Task: estimate the optB88-vdW result for ScV2N2Cl in P-6m2.
Answer: volume 12.5 Å³ per atom

Task: estimate the DFT-PBEsol result for YSc3Al3N7 in R3m.
Answer: volume 10.4 Å³ per atom

Task: estimate the DFT-r2SCAN result for TaNiSi2 in I4/mmm (at 7.5 GPa).
Answer: volume 12.9 Å³ per atom

Q: What does DFT-r2SCAN give for HfNb3N4 in Pmm2?
A: The volume is 10.9 Å³ per atom.

Task: estimate the MACE-MPA-0 (machine-learned potential) result for HgCdSe2 in P3m1 (at 1 GPa).
Answer: volume 30.0 Å³ per atom

Q: What does DFT-r2SCAN give for ordered Hf0.5Zr0.5SnO4 in P2?
A: The volume is 12.1 Å³ per atom.

Task: estimate the DFT-PBE result for Ga3PAs2 in P3m1.
Answer: volume 22.8 Å³ per atom

Q: What does EAM (force field) give for CoNiCu2 in Pmmm?
A: The volume is 11.4 Å³ per atom.

Q: What does DFT (LDA) give for ordered Si0.5Ge0.5 in C2/c?
A: The volume is 18.8 Å³ per atom.

Q: What does PET-OMat-S+D3(BJ) (machine-learned potential) give for Hg2NBr (bromide of Millon's base) in R3m (pressure: 8 GPa)?
A: The volume is 21.1 Å³ per atom.

Q: What does PET-OMAD-S (machine-learned potential) give for TiWN2 in R-3m (pressure: 1.5 GPa)?
A: The volume is 9.6 Å³ per atom.

Task: estimate the DFT (LDA) result for MoSSe in P-6m2 ((0001) biaxial strain, ε = +2%).
Answer: volume 18.6 Å³ per atom

Q: What does MACE-MPA-0 (machine-learned potential) give for beta-Y2Si2O7 in C2/m (+1% uniaxial strain along [010])?
A: The volume is 13.5 Å³ per atom.
In the lab, unstrained Y2Si2O7 (C2/m) shows a volume of 12.92 Å³/atom (280 K, diffraction).

Q: What does DFT-PBEsol give for Co2ZrSi6 in Immm?
A: The volume is 14.0 Å³ per atom.

Task: estimate the SevenNet-l3i5 (machine-learned potential) result for spinel hafnium(IV) nitride.
Answer: volume 13.3 Å³ per atom
In the lab, Hf3N4 (I-43d) shows a volume of 10.75 Å³/atom (diffraction).

Task: estimate the PET-OMat-S (machine-learned potential) result for Pb3Si in P3m1 (remark: doubtful: it relaxed to a cell whose proportions differ from the given one's by over 8%).
Answer: volume 36.5 Å³ per atom

Q: What does DFT-PBE give for ordered Ga0.5In0.5As in P4/mmm?
A: The volume is 22.5 Å³ per atom.

Task: estimate the PET-OMat-S (machine-learned potential) result for Cs3V2CrF12 in Amm2.
Answer: volume 18.8 Å³ per atom

Task: estimate the EAM (force field) result for Ta3W4Ag in Pm.
Answer: volume 17.0 Å³ per atom

Q: What does DFT-PBE give for ZnSiO3 (zinc metasilicate) in C2/m?
A: The volume is 9.8 Å³ per atom.
Experimentally, ZnSiO3 (C2/c) has a volume of 11.05 Å³/atom (diffraction).

Task: estimate the PET-MAD-S 1.6 (machine-learned potential) result for GeSc2Te4 in I-4m2.
Answer: volume 29.5 Å³ per atom

Task: estimate the PBEsol+D3(BJ) result for ordered Hf0.5Ti0.5Si in P21/m.
Answer: volume 15.1 Å³ per atom

Task: estimate the DFT-PBEsol result for Ga3NP2 in P3m1.
Answer: volume 17.1 Å³ per atom

Task: estimate the DFT-PBE result for cubic lead hafnate.
Answer: volume 14.5 Å³ per atom
Measurements on PbHfO3 (Pbam) find a volume of 14.10 Å³/atom (100 K, diffraction).

Task: estimate the MACE-MPA-0 (machine-learned potential) result for ordered Sn0.25Ge0.25Si0.5O2 in C2 ((001) biaxial strain, ε = +2.4%).
Answer: volume 17.4 Å³ per atom

Task: estimate the PET-OMAD-S (machine-learned potential) result for InBN2 in R3m.
Answer: volume 10.5 Å³ per atom

Q: What does PET-OMat-S (machine-learned potential) give for T2-V5B2Si ((001) biaxial strain, ε = -2%)?
A: The volume is 10.9 Å³ per atom.
When unstrained V5B2Si (I4/mcm) is measured, the volume is 11.38 Å³/atom (diffraction).

Task: estimate the DFT-PBE result for hexagonal WC in P-6m2.
Answer: volume 10.5 Å³ per atom
In the lab, it shows a volume of 10.32 Å³/atom (diffraction).

Task: estimate the PET-OMAD-S (machine-learned potential) result for HfNb2Mo3N6 in P3m1.
Answer: volume 10.2 Å³ per atom

Task: estimate the rev-vdW-DF2 result for NbWMo2S8 in Pmm2 (uniaxial [100] strain of +1.6%).
Answer: volume 18.3 Å³ per atom

Q: What does GFN1-xTB (tight binding) give for CuBr2 (copper(II) bromide) in C2/m ((001) biaxial strain, ε = -0.8%) (remark: doubtful: it relaxed to a cell whose proportions differ from the given one's by over 8%)?
A: The volume is 23.9 Å³ per atom.
Measurements on unstrained CuBr2 (C2/m) find a volume of 25.58 Å³/atom (293 K, diffraction).

Task: estimate the GFN1-xTB (tight binding) result for ordered In0.75Ga0.25N in P3m1.
Answer: volume 16.1 Å³ per atom